Within RS-DDH, a neutral carbon-site vacancy (V(C)) in ordered Si3.5Ge2.5C (C2) (simulation box of 56 atoms) is found to have a computed width of the largest electronic gap close to EF of 0.334 eV and a computed occupied-unoccupied gap of 0.334 eV. Within DD-RSH-CAM, SSe2Y2 (Cmcm) is found to have a computed width of the largest electronic gap close to EF of 1.466 eV and a computed occupied-unoccupied gap of 1.466 eV. Within HISS, Ga substituting for Al in CaAl2B2O7 (R32) (1 in 8) is found to have a computed width of the largest electronic gap close to EF of 7.340 eV and a computed occupied-unoccupied gap of 7.340 eV. Within r2SCANh, As4Ga2In5P3 (Cm) is found to have a computed width of the largest electronic gap close to EF of 0.756 eV and a computed occupied-unoccupied gap of 0.756 eV. A neutral selenium-on-zinc antisite defect (Se(Zn)) (site 3 of 5) in HgSe3Te3Zn5 (P3m1) (simulation box of 36 atoms) was studied in hybrid DFT (HSE06), where its computed width of the largest electronic gap close to EF equals 1.083 eV and its computed occupied-unoccupied gap equals 1.083 eV. Within hybrid DFT (HSE06), aluminum replacing silicon (Al(Si)) in InMgN3Si (Cc) (on 1 of 8 sublattice sites) (remark: doubtful: the run may have ended in a false, metastable or unconverged electronic or spin state) is found to have a computed width of the largest electronic gap close to EF of 3.132 eV and a computed occupied-unoccupied gap of 0.000 eV. A neutral O vacancy (5-fold site) in C2BiO3 (C2/m) (36-atom cell) was studied in PBEsol+D3(BJ), where its computed width of the largest electronic gap close to EF equals 1.418 eV and its computed occupied-unoccupied gap equals 1.418 eV. Within evGW0@r2SCAN, tellurium replacing silicon (Te(Si)) in chalcopyrite As2MgSi (I-42d) (on 1 of 8 sublattice sites) is found to have a computed width of the largest electronic gap close to EF of 0.543 eV and a computed occupied-unoccupied gap of 0.336 eV. Measurements on undoped As2MgSi (I-42d) find a band gap of 1.83 eV. Within optB88-vdW, a neutral Sn vacancy in Ba2CaSnTe4 (P2/m) (32-atom cell) is found to have a computed width of the largest electronic gap close to EF of 1.597 eV and a computed occupied-unoccupied gap of 0.000 eV. A neutral indium-on-scandium antisite defect (In(Sc)) in InN4Sc2Y (Cmmm) (simulation box of 32 atoms) was studied in GW (G0W0@PBEsol), where its computed width of the largest electronic gap close to EF equals 1.898 eV and its computed occupied-unoccupied gap equals 1.898 eV. Within hybrid DFT (HSE06), rhodium replacing gadolinium (Rh(Gd)) in orthorhombic GdO3Sc (on 1 of 8 sublattice sites) is found to have a computed width of the largest electronic gap close to EF of 3.571 eV, a computed occupied-unoccupied gap of 3.571 eV, a net μ_spin per cell of 49 Bohr magnetons and a largest on-site spin moment of 6.861 Bohr magnetons. Within HISS, BKNa2O3 (Pmmn) is found to have a computed width of the largest electronic gap close to EF of 5.627 eV and a computed occupied-unoccupied gap of 5.627 eV. Al3As5B2 (I-4m2) was studied in TM, where its computed width of the largest electronic gap close to EF equals 0.617 eV and its computed occupied-unoccupied gap equals 0.617 eV. Within DSH, scandium replacing cadmium (Sc(Cd)) in chalcopyrite As2CdSi (on 1 of 8 sublattice sites) is found to have a computed width of the largest electronic gap close to EF of 1.222 eV, a computed occupied-unoccupied gap of 0.000 eV, a net μ_spin per cell of 1 Bohr magnetons and a largest on-site spin moment of 0.305 Bohr magnetons. Experimentally, undoped As2CdSi (I-42d) has a band gap of 1.6 eV. Aluminum replacing silicon (Al(Si)) (site 5 of 5) in C7Si5 (Pm) (on 1 of 20 sublattice sites) was studied in DFT (r2SCAN), where its computed width of the largest electronic gap close to EF equals 0.558 eV and its computed occupied-unoccupied gap equals 0.000 eV. Arsenic replacing tellurium (As(Te)) (site 1 of 2) in ordered PbSe0.625Te0.375 (C2/m) (on 1 of 9 sublattice sites) was studied in DFT (LDA), where its computed width of the largest electronic gap close to EF equals 0.355 eV and its computed occupied-unoccupied gap equals 0.000 eV. Indium replacing hafnium (In(Hf)) (site 1 of 3) in Hf3O8Sn (P2) (on 1 of 6 sublattice sites) was studied in hybrid DFT (HSE06) (remark: doubtful: the result may owe much to the strain of another method's geometry), where its computed width of the largest electronic gap close to EF equals 4.764 eV and its computed occupied-unoccupied gap equals 0.125 eV. Within B1WC, zinc replacing carbon (Zn(C)) in BC4CuN4 (P-43m) (on 1 of 16 sublattice sites) is found to have a computed width of the largest electronic gap close to EF of 2.608 eV, a computed occupied-unoccupied gap of 2.608 eV, a net μ_spin per cell of 2 Bohr magnetons and a largest on-site spin moment of 1.025 Bohr magnetons. A neutral Mg interstitial in RbMgIrCl6 (P312) (27-atom cell) was studied in DFT (r2SCAN), where its computed width of the largest electronic gap close to EF equals 1.582 eV and its computed occupied-unoccupied gap equals 1.582 eV. A neutral hydrogen-site vacancy (V(H)) (site 2 of 3) in MnC6N6H8O2 (C2/m) (simulation box of 46 atoms) was studied in hybrid DFT (HSE06), where its computed width of the largest electronic gap close to EF equals 2.590 eV, its computed occupied-unoccupied gap equals 2.590 eV, its net μ_spin per cell equals 9 Bohr magnetons and its largest on-site spin moment equals 4.429 Bohr magnetons. Within hybrid DFT (HSE06), a neutral phosphorus-on-indium antisite defect (P(In)) in ordered In0.25Ga0.75P0.75As0.25 (Amm2) (simulation box of 32 atoms) is found to have a computed width of the largest electronic gap close to EF of 0.457 eV and a computed occupied-unoccupied gap of 0.379 eV. Sn substituting for As in Fr3Cu3As2 (R-3m) (1 in 8) was studied in DFT (PBEsol) (remark: doubtful: the moment doesn't fit the electron count, so bands are partly filled on this k-mesh), where its computed width of the largest electronic gap close to EF equals 0.304 eV and its computed occupied-unoccupied gap equals 0.000 eV. Within hybrid DFT (HSE06), gold replacing mercury (Au(Hg)) (site 2 of 2) in BeHg3Te4 (Amm2) (on 1 of 12 sublattice sites) is found to have a computed width of the largest electronic gap close to EF of 0.456 eV and a computed occupied-unoccupied gap of 0.000 eV. Within hybrid DFT (HSE06), CdHg2ZnTe4 (P1) is found to have a computed width of the largest electronic gap close to EF of 0.745 eV and a computed occupied-unoccupied gap of 0.745 eV. Germanium replacing sulfur (Ge(S)) (site 3 of 3) in CdCu2S4Si (Pmn2_1) (12.5% Ge substitution) was studied in hybrid DFT (HSE06), where its computed width of the largest electronic gap close to EF equals 0.709 eV and its computed occupied-unoccupied gap equals 0.697 eV. Experimentally, undoped CdCu2S4Si (orthorhombic, Pmn21) has a band gap of 2.45 eV. WMo4Se10 (Cm) was studied in rVV10 (remark: doubtful: it relaxed to a cell whose proportions differ from the given one's by over 8%), where its computed width of the largest electronic gap close to EF equals 0.818 eV and its computed occupied-unoccupied gap equals 0.818 eV. In the lab, Mo0.8W0.2Se2 (alloy, P63/mmc) shows a smallest direct gap of 1.55 eV (single crystal, 300 K, A exciton transition energy, exciton binding not added, piezoreflectance). Manganese replacing silver (Mn(Ag)) (2-fold site) in AgS2Sb (P-1) (on 1 of 8 sublattice sites) was studied in TM, where its computed width of the largest electronic gap close to EF equals 0.520 eV and its computed occupied-unoccupied gap equals 0.520 eV. In experiments on undoped AgS2Sb (miargyrite, monoclinic, Cc), the band gap is 1.72 eV (powder, diffuse reflectance spectroscopy). A neutral F vacancy in SrSnF6 (P312) (24-atom cell) was studied in HSEsol, where its computed width of the largest electronic gap close to EF equals 3.961 eV, its computed occupied-unoccupied gap equals 2.037 eV, its net μ_spin per cell equals 1 Bohr magnetons and its largest on-site spin moment equals 0.157 Bohr magnetons. A neutral Rb interstitial in CsRbLi4Sb2 (Pmm2) (32-atom cell) was studied in HISS (remark: doubtful: the k-mesh, or the interpolation on it, may be too coarse), where its computed width of the largest electronic gap close to EF equals 1.214 eV, its net μ_spin per cell equals 1 Bohr magnetons and its largest on-site spin moment equals 0.032 Bohr magnetons. Sb substituting for As in Ga3P2As (Pmn21) (1 in 4) was studied in PBEsol0, where its computed width of the largest electronic gap close to EF equals 2.255 eV and its computed occupied-unoccupied gap equals 2.255 eV. Within DFT (r2SCAN), Sc substituting for Ga in zinc-blende GaP (F-43m) (1 in 16) is found to have a computed width of the largest electronic gap close to EF of 1.739 eV and a computed occupied-unoccupied gap of 1.739 eV. When undoped GaP (F-43m) is measured, the band gap is 2.24 eV (300 K). Within DFT (PBEsol), the neutral argon interstitial (Ar(i)) in ordered Rb0.5K0.5SrI3 (R3) (simulation box of 30 atoms) is found to have a computed width of the largest electronic gap close to EF of 3.995 eV and a computed occupied-unoccupied gap of 3.995 eV.